DFT results

Within LDA, tetragonal MnFe2Ni (P4/mmm, #123) (remark: doubtful) is found to have a net magnetic moment μ of 0.5 μB/atom.
Within PBE+D3(BJ), trigonal ordered In0.125Ga0.875Se (P3m1, #156) (-3% isotropic strain within the (0001) plane) is found to have a volume of 24 Å³ per atom.
rhombohedral ordered Cd0.5Zn0.5GeO3 (R3, #146) (cell parameters taken from CdZnSn2O6) was studied in HSE06@PBE, where its calculated bandgap equals 2.4 eV.
trigonal WNbSe4 (P-3m1, #164) was studied in LDA, where its D(E) averaged from about 0.4 eV below to about 0.4 eV above EF equals 0.386 states/eV per atom.
In the lab, unstrained RbCl (phase not stated) shows a density of 2.8572 g/cm³ (90 K). RbCl (Pm-3m) (-0.5% biaxial strain in the (110) plane) was studied in PBEsol, where its mass per unit volume equals 3.439 g/cm3, its avg. NN distance rNN equals 3.350 Å, its shortest center-to-vertex distance in the Rb coordination polyhedron equals 3.350 Å, its distance from Rb to its farthest first-shell neighbor equals 3.370 Å and its relative change in the (110) interplanar spacing equals 0.372 %.
Within PBEsol, monoclinic PtPd3Ge4 (Pm, #6) (-2% isotropic strain within the (001) plane) is found to have a length of lattice vector a of 5.605 Å, a lattice parameter b of 3.547 Å, a c-axis length of 6.311 Å, a mass per unit volume of 10.65 g/cm3, an avg. NN distance rNN of 2.471 Å and a shortest center-to-vertex distance in the Pt coordination polyhedron of 2.471 Å.
Within PBEsol, monoclinic CaMgZn4As4 (P2/m, #10) (-3.6% isotropic strain within the (001) plane) is found to have a volume of 19 Å³ per atom.
Within r²SCAN, monoclinic ordered In0.75Al0.25N (Pm, #6) (-1.5% isotropic strain within the (100) plane) is found to have a hole eff. mass (directional harmonic avg.) of 0.278 m_0, a strain energy per atom of 6.413 meV/atom and a ⟨σ∥⟩ (tension positive) of -4.722 GPa.
Within rVV10, hexagonal ordered W0.5Mo0.5S2 (P-6m2, #187) is found to have a lowest zone-center optical phonon frequency (negative if imaginary) of 26.84 cm-1.
tetragonal TiMo2 (I4/mmm, #139) was studied in EAM (force field), where its volume equals 16 Å³ per atom.
Within PBEsol, GdYP2 (R-3m) is found to have a net magnetic moment μ of 1.7 μB/atom.
In experiments on unstrained Fe5Si3 (P63/mcm), the volume is 11.58 Å³/atom (diffraction). Within PBE, Fe5Si3 (P63/mcm) (+2% biaxial strain in the (0001) plane) is found to have a volume of 12 Å³ per atom.
tetragonal YMnSi (P4/nmm, #129) was studied in PBEsol, where its volume equals 18 Å³ per atom.
Within rev-vdW-DF2, trigonal ordered BiTe0.5Se0.5 (P3m1, #156) is found to have a length of lattice vector a of 4.353 Å, a c-axis length of 23.64 Å, a mass per unit volume of 8.020 g/cm3 and an avg. NN distance rNN of 3.035 Å.
A sheet of GeSb2Te4 was studied in HSE06@PBE, where its calculated bandgap equals 0.7 eV.
Within PBE, marcasite-type NiAs2 (+2.4% isotropic strain within the (001) plane) is found to have a D(E) averaged from about 0.2 eV below to about 0.2 eV above EF of 0.439 states/eV per atom, a strain energy per atom of 10.89 meV/atom and a ⟨σ∥⟩ (tension positive) of 3.960 GPa.
hexagonal PtMoS4 (P-6m2, #187) was studied in r²SCAN, where its D(E) averaged from about 0.2 eV below to about 0.2 eV above EF equals 0.486 states/eV per atom.
orthorhombic ordered Mg0.8Zn0.2O (Immm, #71) was studied in LDA, where its Debye temperature from elastic constants equals 828.7 K.
Within PBE, monoclinic HfWMo2N4 (P2/m, #10) (strained +1.5% in shear between [010] and [100]) is found to have a D(E) averaged from about 0.2 eV below to about 0.2 eV above EF of 0.452 states/eV per atom, a strain energy per atom of 1.079 meV/atom and a shear stress τ of 2.164 GPa.
hexagonal SnTe (P6_3/mmc, #194) was studied in MACE-MPA-0 (machine-learned potential) (remark: doubtful: it includes the strain energy of another functional's geometry), where its energy difference ΔE with respect to the Cmcm phase equals 96.26 meV/atom.
NbMoAl4 (F222) was studied in PBEsol, where its D(E) averaged from about 0.2 eV below to about 0.2 eV above EF equals 0.828 states/eV per atom.
rhombohedral NaYAsBr (R3m, #160) (+1% isotropic strain within the (0001) plane) was studied in PET-OMAD-S (machine-learned potential), where its volume equals 27 Å³ per atom.
Within PBEsol, trigonal ordered CuIn0.5Al0.5O2 (P-3m1, #164) (+1% isotropic strain within the (10-10) plane) is found to have a lowest zone-center optical phonon frequency (negative if imaginary) of 54.84 cm-1.
hexagonal Mg7Li (P-6m2, #187) (-0.5% isotropic strain within the (0001) plane) was studied in vdW-DF-C09, where its D(E) averaged from about 0.2 eV below to about 0.2 eV above EF equals 0.385 states/eV per atom, its strain energy per atom equals 0.354 meV/atom and its ⟨σ∥⟩ (tension positive) equals -0.417 GPa.